DFT results

At the r²SCAN level, ZnHg2CdTe4 in P-4m2, No. 115 (+2% biaxial strain in (110), no Poisson relaxation) shows a total energy per atom referenced to zero strain of 7.271 meV/atom and a mean biaxial stress (tension positive) of 1.659 GPa.
At the r²SCAN level, ordered AlP0.75As0.25 in P-4m2, No. 115 (ε_biax = -1% in the (001) plane) (remark: without LO-TO splitting) shows an ω_max(Γ) of 478 cm-1.
According to MACE-MPA-0 (machine-learned potential), GaInS2 in R-3m has an elastic stiffness c44 of 13.19 GPa, a Poisson's ratio ν_H in the Hill approximation of 0.346, a v_L (polycrystal) of 3.999 km s⁻¹, a shear sound speed (polycrystalline) of 1.940 km s⁻¹ and an elastic Debye temperature θ_D of 232.7 K.
At the r²SCAN level, FeCaOS in P2_1, No. 4 shows a mean atomic volume of 17.5 Å^3/atom. Experimentally, FeCaOS (P63mc) has a volume of 17.29 Å³/atom (293 K, diffraction).
According to LDA, Ni3CoZr8 in P422, No. 89 (remark: doubtful: it includes the strain energy of another functional's geometry) has a formation enthalpy of -0.32 eV/atom.
At the PBEsol level, Rb2HOBr in P21/m (remark: without LO-TO splitting) shows an ω_max(Γ) of 3640 cm-1.
According to r²SCAN, L12 Pd3V (ε_biax = +1.6% in the (111) plane) (remark: not the ground state) has a lowest ω_opt(Γ) (< 0 if imaginary) of 119.9 cm-1.
At the r²SCAN+rVV10 level, MoO3-II in P2_1/m, No. 11 (remark: without LO-TO splitting) shows an ω_max(Γ) of 1048 cm-1. Measurements on MoO3 (α, orthorhombic, Pnma) find a highest zone-centre phonon of 995 cm⁻¹ (powder, Raman-active modes only, Raman scattering).
At the HSE06 level, ZrVCN in R-3m, No. 166 shows a calculated E_gap of 0.00 eV.
At the PBEsol level, CuPdSr2As2 in P-6m2, No. 187 (remark: doubtful) shows a room-temperature resistivity of 26.3 μΩ-cm.
According to mBJ, ZnCdMgO3 in P3m1, No. 156 has a calculated min. direct gap of 2.214 eV.
According to PBEsol, PbSn2Te3 in P-3m1 has an elastic stiffness c44 of 49.36 GPa, a Poisson's ratio ν_H in the Hill approximation of 0.233, a v_L (polycrystal) of 3.472 km s⁻¹, a shear sound speed (polycrystalline) of 2.048 km s⁻¹ and an elastic Debye temperature θ_D of 213.1 K.
According to PET-MAD-S 1.6 (machine-learned potential), AlZn3Mg2 in R-3m, No. 166 has a formation enthalpy of -0.12 eV/atom.
According to GFN1-xTB (tight binding), Ga3BP4 in P-4m2, No. 115 has a lowest ω_opt(Γ) (< 0 if imaginary) of 73.93 cm-1.
According to PET-MAD-S 1.6 (machine-learned potential), HfLaSbO6 in P312, No. 149 (remark: without LO-TO splitting) has an ω_max(Γ) of 660 cm-1.
According to PBEsol, NbAlPb2O6 in Pmm2, No. 25 has a mean atomic volume of 12.2 Å^3/atom.
According to PBEsol, B2 RhMn has a mean atomic volume of 13.3 Å^3/atom. In the lab, it shows a volume of 14.20 Å³/atom (diffraction).
According to HSE06, BaSrGa2Al2 in P4mm has a formation enthalpy of -0.43 eV/atom.
At the PBEsol level, Ta2TiN in P4/nmm, No. 129 shows a formation enthalpy of -0.87 eV/atom.
At the r²SCAN level, NiAs-type MgTe in P6_3/mmc, No. 194 (+3% [1-100]/[11-20] shear strain) (remark: without LO-TO splitting) shows an ω_max(Γ) of 308 cm-1.
At the PBEsol level, CuNiGe3O8 in Cm (-2.25% biaxial strain in the (100) plane) (remark: doubtful: two programs disagree under PBEsol) shows a total magnetic moment per atom of 0.23 Bohr magnetons per atom.
At the r²SCAN level, ordered MgAs0.5P1.5 in C2, No. 5 shows a directionally averaged hole effective mass (harmonic mean) of 0.354 mₑ.
According to PBEsol, Ni3ZnY2 in R-3m, No. 166 has a bulk modulus B of 117 GPa.
According to TASK, CrCuO2 in Cmcm, No. 63 (P = 4.5 GPa) has a total magnetic moment per atom of 0.00 Bohr magnetons per atom.